HfVCN (P4/mmm) by PET-OMat-S (machine-learned potential) → elastic constant C44 162.6 GPa, highest zone-centre vibration of the computed cell 634.4 cm⁻¹, Poisson's ratio (Hill average) 0.217, longitudinal speed of sound in a polycrystal 7.048 km/s, transverse speed of sound in a polycrystal 4.236 km/s, elastic Debye temperature 631.5 K
Zr2SnSiO8 (I-4m2) by MACE-MPA-0 (machine-learned potential) → elastic constant C44 48.22 GPa, highest zone-centre vibration of the computed cell 902.9 cm⁻¹, Poisson's ratio (Hill average) 0.352, longitudinal speed of sound in a polycrystal 7.418 km/s, transverse speed of sound in a polycrystal 3.541 km/s, elastic Debye temperature 509.1 K
FeNi2 (P-6m2) by EAM (force field) → elastic constant C44 41.18 GPa, highest zone-centre vibration of the computed cell 294.0 cm⁻¹, Poisson's ratio (Hill average) 0.330, longitudinal speed of sound in a polycrystal 5.008 km/s, transverse speed of sound in a polycrystal 2.521 km/s, elastic Debye temperature 376.2 K
Ag2AlGaTe4 (P3m1), 1 + 1 superlattice by PET-MAD-S 1.6 (machine-learned potential) → elastic constant C44 7.74 GPa
FePdNi2 (P4/mmm) by EAM (force field) → elastic constant C44 82.05 GPa, Poisson's ratio (Hill average) 0.340, longitudinal speed of sound in a polycrystal 4.774 km/s, transverse speed of sound in a polycrystal 2.349 km/s, elastic Debye temperature 340.6 K
InScGaAlO6 (R3), 1 + 1 superlattice by MACE-MPA-0 (machine-learned potential) → elastic constant C44 77.12 GPa, highest zone-centre vibration of the computed cell 647.5 cm⁻¹, Poisson's ratio (Hill average) 0.308, longitudinal speed of sound in a polycrystal 7.353 km/s, transverse speed of sound in a polycrystal 3.875 km/s, elastic Debye temperature 581.8 K
MgCdZn2O4 (P4/mmm), SL with (m, n) = (1, 1) by SevenNet-l3i5 (machine-learned potential) → elastic constant C44 59.98 GPa
CoPtCu2 (P4mm) by PET-OMat-S (machine-learned potential) → elastic constant C44 104.4 GPa, highest zone-centre vibration of the computed cell 248.5 cm⁻¹, Poisson's ratio (Hill average) 0.311, longitudinal speed of sound in a polycrystal 4.646 km/s, transverse speed of sound in a polycrystal 2.435 km/s, elastic Debye temperature 347.9 K
ordered NiSb0.5As0.5 (P-6m2) by PET-OMat-S (machine-learned potential) → elastic constant C44 40.80 GPa, highest zone-centre vibration of the computed cell 270.1 cm⁻¹
Mo2TeSSe2 (R3m), 1 + 1 superlattice by PET-OMAD-S+D3(BJ) (machine-learned potential) → elastic constant C44 28.91 GPa, Poisson's ratio (Hill average) 0.244
BaPbHfSnO6 (P4/mmm), SL with (m, n) = (2, 2) by SevenNet-0 (machine-learned potential) → elastic constant C44 72.02 GPa, Poisson's ratio (Hill average) 0.272, longitudinal speed of sound in a polycrystal 5.571 km/s, transverse speed of sound in a polycrystal 3.117 km/s, elastic Debye temperature 423.6 K
AgAuYTlO4 (P-6m2), SL with (m, n) = (2, 2) by SevenNet-0 (machine-learned potential) → elastic constant C44 6.92 GPa
Ti2CoCu (P4/nmm) by EAM (force field) → elastic constant C44 80.01 GPa, Poisson's ratio (Hill average) 0.364, longitudinal speed of sound in a polycrystal 5.126 km/s, transverse speed of sound in a polycrystal 2.368 km/s, elastic Debye temperature 325.5 K
BaAgBi (P6_3/mmc) by PBE → elastic constant C44 18.46 GPa, Poisson's ratio (Hill average) 0.240, longitudinal speed of sound in a polycrystal 2.922 km/s, transverse speed of sound in a polycrystal 1.709 km/s, elastic Debye temperature 172.3 K [measured: Debye temperature = 173 K (single crystal, calorimetric, low-temperature Cp/T fit with T^3 and T^5 terms)]
In2B2N2SbAs (R3m), SL with (m, n) = (1, 1) by PET-OMat-S (machine-learned potential) → elastic constant C44 34.48 GPa
CdHgZn2S4 (P3m1), SL with (m, n) = (1, 1) by Stillinger-Weber (force field) → elastic constant C44 26.27 GPa